Simulation summary

Calculations on Al₅B₂P₇ in Imm2, No. 44 (-1.5% (001) biaxial strain) with PET-OMat-S+D3(BJ) (machine-learned potential) yield a volume of 17 Å³/atom.
Calculations on MgZnO₂ in Pmc2₁, No. 26 with PET-MAD-S 1.6 (machine-learned potential) yield a volume of 12 Å³/atom.
With DFT (PBE), we obtain for CuAl₃ in R3̄m, No. 166 a volume of 15 Å³/atom.
With DFT (r2SCAN), we obtain for cubic ScF₃ a volume of 16 Å³/atom. When it is measured, the volume is 16.15 Å³/atom (300 K, diffraction).
Calculations on GeSi₃C₆ in Cm, No. 8 (+2.4% (010) biaxial strain) with CHGNet 0.3.0 (machine-learned potential) (remark: doubtful: it relaxed to a cell whose proportions differ from the given one's by over 8%) yield a volume of 10 Å³/atom.
Calculations on GeSb₂Se₂Te₂ in I4̄m2, No. 119 (pressurized to 1 GPa) with MACE-MPA-0 (machine-learned potential) yield a volume of 28 Å³/atom.
Calculations on Li₆NBr₃ in Fm3̄m, No. 225 (pressurized to 8 GPa) with DFT (PBE) yield a volume of 15 Å³/atom. Experiment gives Li6NBr3 (Fm-3m) at ambient pressure a volume of 17.59 Å³/atom (diffraction).
With PET-OMAD-S (machine-learned potential), we obtain for TiNiSi₂ in P4/mmm, No. 123 a volume of 12 Å³/atom.
With MACE-MPA-0+D3(BJ) (machine-learned potential), we obtain for NaLiS2 in P3m1 a volume of 18 Å³/atom.
Calculations on Zr₃Ti₂N₅ in C2/m, No. 12 with SevenNet-0 (machine-learned potential) yield a volume of 11 Å³/atom.
With PET-MAD-S 1.6 (machine-learned potential), we obtain for WTiO₄ in I4̄m2, No. 119 (pressurized to 5 GPa) a volume of 11 Å³/atom.
With DFT (PBEsol), we obtain for Rb₂InGaSe₄ in I4̄2m, No. 121 a volume of 29 Å³/atom.
With DFT (PBEsol), we obtain for SnZnS₂ in P4/mmm, No. 123 a volume of 18 Å³/atom.
With DFT (PBEsol), we obtain for Ru₅Pt₃ in P6̄m2, No. 187 (+2% (0001) biaxial strain) a volume of 14 Å³/atom.
Calculations on NaGaSi2O6 in C2/c (+2.25% uniaxial strain along [010]) with PET-OMat-S+D3(BJ) (machine-learned potential) yield a volume of 11 Å³/atom. In experiments on unstrained NaGaSi2O6 (C2/c), the volume is 10.44 Å³/atom (296 K, diffraction).
With revPBE, we obtain for NiAg2Zn in P4/mmm a volume of 15 Å³/atom.
With DFT (PBE), we obtain for TaCoNi₈Al₂ in P4/mmm, No. 123 a volume of 12 Å³/atom.
Calculations on In₄Se₃S in P3m1, No. 156 with PET-OMAD-S+D3(BJ) (machine-learned potential) yield a volume of 27 Å³/atom.
Calculations on Al₄Se₃S in P3m1, No. 156 (ε_[112̄0] = +1%, uniaxial) with PET-OMAD-S+D3(BJ) (machine-learned potential) yield a volume of 23 Å³/atom.
With PET-MAD-S 1.6 (machine-learned potential), we obtain for ZrSi₂O₆ in C222, No. 21 a volume of 17 Å³/atom.
With SevenNet-l3i5+D3(BJ) (machine-learned potential), we obtain for B₂NP in P6̄m2, No. 187 (pressurized to 4.5 GPa) a volume of 11 Å³/atom.
Calculations on Li₈GeO₆ in R3̄, No. 148 (-0.8% (0001) biaxial strain) with DFT (PBEsol) yield a volume of 8 Å³/atom. In the lab, unstrained Li8GeO6 (P63cm) shows a volume of 9.37 Å³/atom (diffraction).
Calculations on AlInO₃ in R3c, No. 161 (-1.6% (0001) biaxial strain) with PET-OMAD-S (machine-learned potential) yield a volume of 10 Å³/atom.
With WC, we obtain for hexagonal Na₃Sb in P6₃/mmc, No. 194 (+0.75% (0001) biaxial strain) a volume of 30 Å³/atom. In the lab, unstrained Na3Sb (P63/mmc) shows a volume of 29.48 Å³/atom (diffraction).